Computed values

## InGa$_2$SbAs$_2$(11-20) surface [#156], t$_{film}$ = 8.6 Å
PBE results
surface energy: 0.4 J m⁻²

## nickel oxide (NiO) [#166], point defect Vac$_{\mathrm{Ni}}^{×}$, Ni-rich environment, 28 atoms per supercell
r2SCAN results
remark: doubtful: it includes the strain energy of another functional's geometry
energy of formation: 2.2 eV

## CrGaS$_2$Br$_2$ [#25]
r2SCAN results
largest local magnetic moment (spin contribution): 2.794 Bohr magnetons

## Mn3IrN [R-3m]
PBE results
remark: not the ground state
net spin moment: 1.8 μB per atom

## gamma-iron orthosilicate [#227], point defect Nb$_{\mathrm{Si}}$, 1 out of 4
LDA results
remark: doubtful
substitution energy E$_{sub}$: 0.7 eV

## BaPbO3 [Imma], neutral Pb vacancy, 30-atom cell
PBEsol results
total magnetization of the cell: 4 Bohr magnetons
largest local magnetic moment (spin contribution): 0.466 Bohr magnetons

## HfTiSi2 [P21/m]
PET-MAD-S 1.6 (machine-learned potential) results
volume: 16 A^3/atom

## TaWGeSi$_3$(010) surface [#38], t$_{film}$ = 9.2 Å
PBEsol results
electron work function: 4.3 eV

## CrMnTe2 [P4/mmm]
PET-OMat-S (machine-learned potential) results
elastic modulus C$_{44}$: 19.00 GPa
VRH Poisson's ratio: 0.278
longitudinal wave speed c$_L$ in a polycrystal: 3.703 km/s
v$_t$ (polycrystal): 2.055 km/s
Debye temperature from elastic constants: 237.5 K

## YSe [I4/mmm], neutral Y interstitial, under -2% of biaxial strain in the (001) plane, 32-atom cell, Y-rich
PET-MAD-S 1.6 (machine-learned potential) results
energy of formation: 6.8 eV

## SnPt2S6 [C2/m]
PET-OMAD-S+D3(BJ) (machine-learned potential) results
remark: doubtful: it relaxed to a cell whose proportions differ from the given one's by over 8%; without LO-TO splitting
highest-frequency Γ mode without LO–TO splitting: 344 1/cm

## CdZnSiO$_4$ [#24], point defect In$_{\mathrm{Si}}$, 1 out of 4
PBEsol results
largest local magnetic moment (spin contribution): 0.161 Bohr magnetons

## titanium monoselenide (TiSe) [#62]
PBEsol results
lattice constant a: 6.402 Å
cell parameter along the b axis: 3.409 Å
unit-cell parameter c: 6.176 Å
volumetric mass density: 6.251 g/cm³
average nearest-neighbor distance ⟨d$_{NN}$⟩: 2.514 Å
minimum nearest-neighbour distance: 2.514 Å
measured: a = 6.462, b = 3.494, c = 6.222 Å (X-ray diffraction, on the paper's own axes)

## Sn3Si2GeO12 [P2]
rigid-ion Morse (force field) results
maximum phonon frequency at Γ (simulation cell): 989.9 1/cm

## InGaO$_3$ II(10-10) surface, t$_{film}$ = 8.6 Å
PBEsol results
CBM depth below vacuum: 5.0 eV

## zircon-type BTaO$_4$(110) surface, t$_{film}$ = 6.6 Å
PBE results
ionization potential (IP): 8.1 eV

## SnSi$_4$C$_3$Ge$_2$ [#156], point defect Vac$_{\mathrm{Si}}^{×}$ (site 3 of 4), 30-site supercell
GFN1-xTB (tight binding) results
electronic DOS in a window of about ±0.4 eV centered on the Fermi energy: 0.312 states/eV per atom

## silica (SiO$_2$) [#182], point defect Vac$_{\mathrm{O}}^{×}$ (site 1 of 2), 36-site supercell
HSE06 results
calculated max. energy gap near E$_F$: 6.699 eV
calculated energy gap between occupied and unoccupied states: 6.699 eV
measured: undoped SiO2 (amorphous): band gap 8.9 eV (approximate)

## ordered LiZnAs$_{0.5}$P$_{0.5}$ [#115]
PBE results
VRH shear modulus G: 45.35 GPa
polycrystalline Young's modulus (Hill): 108.2 GPa
ΔH$_{mix}$ relative to LiZnAs (F-43m) and LiZnP (F-43m): 5.102 meV atom⁻¹
VRH Poisson's ratio: 0.193
longitudinal wave speed c$_L$ in a polycrystal: 5.363 km/s
v$_t$ (polycrystal): 3.308 km/s

## Al$_3$PAs$_2$(11-20) surface [#156], t$_{film}$ = 4.0 Å
PBE results
surface energy: 0.6 J m⁻²

## orthorhombic lithium indium diselenide
PBE results
formation energy from the elements: -0.9 eV/atom

## MoAlB [C2/c], Pb substituting for Al, 1 in 10
PBEsol results
substitution energy E$_{sub}$: 3.1 eV

## Ti$_8$C$_5$ [#166], point defect Se$_{\mathrm{C}}$ (site 3 of 3), 1 out of 10
r2SCAN results
electronic DOS in a window of about ±0.4 eV centered on the Fermi energy: 0.460 states/eV per atom

## RbInBr$_4$(010) surface [#14], t$_{film}$ = 10.8 Å
r2SCAN results
CBM depth below vacuum: 4.2 eV

## GeSi$_2$ [#156]
r2SCAN+rVV10 results
formation energy from the elements: 0.0 eV/atom

## MoPI [#186], 2D form, 2 monolayers
r2SCAN+rVV10 results
energy of cleavage: 1.0 J m⁻²

## B1 aluminum nitride(110) surface, t$_{film}$ = 8.6 Å
PBEsol results
CBM depth below vacuum: 3.6 eV
measured: AlN (wurtzite, P63mc): electron affinity 1.9 eV (298 K)

## Hf2N2O [C2/c]
r2SCAN results
lattice constant a: 9.514 Å
cell parameter along the b axis: 5.384 Å
unit-cell parameter c: 5.715 Å
volumetric mass density: 10.77 g/cm³
average nearest-neighbor distance ⟨d$_{NN}$⟩: 2.077 Å
conventional unit-cell parameter β: 122.3 °

## Al$_5$N$_2$PAs$_2$ [#160], point defect Vac$_{\mathrm{Al}}^{×}$ (site 4 of 5), 30-site supercell
PBE results
remark: doubtful: the result may have an error that comes from the set-up or the analysis
mean outward displacement of first-shell atoms from the defect site: 0.228 Å

## Ge$_2$BiSb$_3$Te$_8$ [#6]
MACE-MPA-0 (machine-learned potential) results
formation energy from the elements: 0.0 eV/atom

## cobalt tetraboride (CoB$_4$) [#58], (010) surface plane, t$_{film}$ = 8.0 Å
PBE results
electronic DOS in a window of about ±0.2 eV centered on the Fermi energy: 0.336 states/eV per atom

## YSc$_2$InN$_4$(100) surface [#139], t$_{film}$ = 11.6 Å
LDA results
CBM depth below vacuum: 3.3 eV